Within PBE+D3(BJ), Sr3Co2O5Cl2 (space group I4/mmm) (-1.5% strain applied along the [110] axis) is found to have a mean atomic volume of 14.7 Å3/atom. Experiment gives unstrained Sr3Co2O5Cl2 (I4/mmm) a volume of 15.33 Å³/atom (diffraction).
Within rev-vdW-DF2, Ge2BiSbS5 (space group R3m) is found to have a mean atomic volume of 23.5 Å3/atom.
Within EAM (force field), D022 TaAl3 (space group I4/mmm) (at 16 GPa) is found to have a mean atomic volume of 15.0 Å3/atom. As measured, TaAl3 (I4/mmm) at ambient pressure has a volume of 15.75 Å³/atom (293 K, diffraction).
NbSn3O8 (space group R-3m) (under 2.5 GPa) was studied in GGA-PBE, where its mean atomic volume equals 11.5 Å3/atom.
Ga5SbSe2Te7 (space group P3m1) was studied in LDA, where its mean atomic volume equals 25.4 Å3/atom.
α-tin monoxide was studied in PBE+D3, where its mean atomic volume equals 18.6 Å3/atom. As measured, it has a volume of 17.48 Å³/atom (diffraction).
GaAl6Sb7 (space group R3m) was studied in MACE-MPA-0+D3(BJ) (machine-learned potential), where its mean atomic volume equals 28.9 Å3/atom.
CoAgAl2 (space group P4/mmm) was studied in PET-OMat-S (machine-learned potential), where its mean atomic volume equals 14.1 Å3/atom.
Within SCAN, TaS4 (space group P4/mcc) is found to have a mean atomic volume of 18.6 Å3/atom.
ordered Mg0.5Zn0.5O (space group P4mm) (-0.75% strain applied along the [001] axis) was studied in rigid-ion Morse (force field), where its mean atomic volume equals 9.3 Å3/atom.
Within GGA-PBEsol, zinc aluminate spinel (space group Fd-3m) is found to have a mean atomic volume of 9.5 Å3/atom. In the lab, ZnAl2O4 (Fd-3m) shows a volume of 9.44 Å³/atom (diffraction).
ordered In0.5Ga0.5N (space group P-4m2) was studied in TPSS, where its mean atomic volume equals 13.7 Å3/atom.
In3GaAsSb3 (space group Pmm2) was studied in PET-OMat-S (machine-learned potential), where its mean atomic volume equals 33.1 Å3/atom.
Within r²SCAN, SrCd3F8 (space group Pm-3m) (under 8 GPa) is found to have a mean atomic volume of 12.9 Å3/atom.
AlPO4 (space group I-4) was studied in LDA, where its mean atomic volume equals 14.4 Å3/atom. As measured, it has a volume of 12.94 Å³/atom (diffraction).
IrAl3 (space group Pmm2) was studied in GGA-PBEsol, where its mean atomic volume equals 14.3 Å3/atom.
α-lithium oxide (+1.6% isotropic strain within the (111) plane) was studied in GGA-PBE, where its mean atomic volume equals 8.5 Å3/atom. Experiment gives unstrained Li2O (Fm-3m) a volume of 8.19 Å³/atom (diffraction).
Within PET-MAD-S 1.6 (machine-learned potential), TaNb3N4 (space group Pmm2) (-1% biaxial strain in the (001) plane) is found to have a mean atomic volume of 10.5 Å3/atom.
Within PET-MAD-S 1.6 (machine-learned potential), hexagonal lanthanum oxide (space group P-3m1) (-2% strain applied along the [1-100] axis) is found to have a mean atomic volume of 16.3 Å3/atom. Experimentally, unstrained La2O3 (Ia-3) has a volume of 18.62 Å³/atom (diffraction).
TaMoSTe3 (space group P3m1) was studied in rev-vdW-DF2, where its mean atomic volume equals 24.2 Å3/atom.
Pb2MgSe2Te (space group P-3m1) (+2.4% uniaxial strain along [0001]) was studied in r²SCAN, where its mean atomic volume equals 28.4 Å3/atom.
tetragonal BaFe2As2 (space group I4/mmm) was studied in PET-OMat-S (machine-learned potential), where its mean atomic volume equals 20.1 Å3/atom. Measurements on it find a volume of 20.43 Å³/atom (293 K, diffraction).
Within GGA-PBEsol, Pb2SnTiO6 (space group Pmm2) is found to have a mean atomic volume of 13.1 Å3/atom.
GaAlO3 (space group Cm) (-1.6% isotropic strain within the (100) plane) was studied in MACE-MPA-0 (machine-learned potential), where its mean atomic volume equals 10.1 Å3/atom.